First-principles data

Compound  Symmetry  Case  Theory  Remark  Result  measured
monoclinic Zn4Cd2S2TeSe3  #8  uniaxial strain ∥ [001]: +2%  HSE06 hybrid DFT  -  maximum distance from Se to its first-shell neighbors 2.689 Å; average strain perpendicular to the loading direction -0.598 %  -
tetragonal PrSCl  #129  shear strain of +3.6% between the [110] and [001] directions  TASK  -  largest local spin magnetic moment μ_spin 1.876 Bohr magnetons  -
MnTe  F-43m  -  DFT (PBEsol)  not the ground state  Debye temperature from elastic constants 152.9 K  MnTe (hexagonal, P63/mmc): Debye temperature 160 K
rhombohedral copper aluminum manganese selenide (CuAl4MnSe8)  #160  -  HSE06 hybrid DFT  -  mean density of states in a window of roughly ±0.4 eV centred on E_F 0.129 states/eV per atom; spin polarisation near the Fermi level 99.03 %; largest local spin magnetic moment μ_spin 4.285 Bohr magnetons  -
tetragonal CrRu2Ni9 intermetallic  #123  -  HSE06 hybrid DFT  -  volume 11.9 A^3/atom  -
RbGaAsH  P63mc  -  DFT (PBEsol)  without LO-TO splitting  highest Γ-point phonon frequency 1658 cm⁻¹  -
monoclinic C10H10Cl4N2Zn  #14  -  r2SCAN+D3(BJ)  -  cell parameter a 7.684 Å; unit-cell parameter b 19.63 Å; c-axis lattice parameter 9.269 Å; ρ_calc 1.842 g/cm^3; mean nearest-neighbour (NN) spacing 1.310 Å; interaxial angle β in the conventional cell 109.6 degrees  a = 7.651, b = 19.765, c = 9.501 Å (single crystal, 173 K, single-crystal X-ray diffraction, on the paper's own axes)
orthorhombic zirconium palladium silicide (Zr2PdSi2)  #71  -  v2-sregTM  -  mean density of states in a window of roughly ±0.2 eV centred on E_F 0.616 states/eV per atom  -